Computed values

formula	symmetry	case	measured	theory	remark	formation energy per atom [eV per atom]
CaAuZn3	I4mm	-	-	HSE	doubtful: it includes the strain energy of another functional's geometry	-0.3
AgCu2Sc3Se6	P-31m	-	-	GGA-PBEsol	-	-1.1
SnMgCa2BaSiO8	P3	-	-	r²SCAN	-	-2.9
CuScBaSe3	P21/m	-	-	PET-OMat-S+D3(BJ) (machine-learned potential)	-	-1.5
Mo2BC	Cmcm	-	-	BEEF-vdW	doubtful: it includes the strain energy of another functional's geometry	-0.3
ZrCuP2	P4/nmm	-	-	PET-OMAD-S (machine-learned potential)	-	-0.9
ordered Ga0.2Al0.8P0.4As0.6	Imm2	-	-	GGA-PBEsol	-	-0.5
Al5RuMn2	Imm2	-	-	GGA-PBEsol	-	-0.4
SbAsO3	P21/c	freestanding sheet, 1 layer thick	-	rVV10	-	-1.3
VAgK2S4	Fddd	-	-	r²SCAN	-	-1.1
VCr3Fe10	Amm2	-	-	GGA-PBEsol	-	0.0
Mg3S2Se	Immm	-	-	r²SCAN+SOC	doubtful: it includes the strain energy of another functional's geometry	-1.6
CdTl2GeSe4	I-42m	-	-	HSE	-	-0.5
BiNa3	P-3c1	-	BiNa3 (P63/mmc): formation enthalpy = -180 kJ/mol (powder, experimental enthalpy quoted from thermochemical tables)	HSE	-	-0.5
ordered In0.5Al0.5ScO3	Cm	-	-	DFT-LDA	doubtful: it includes the strain energy of another functional's geometry	-3.2
Zn3CdAs4O14	P1	-	-	GGA-PBEsol	-	-1.3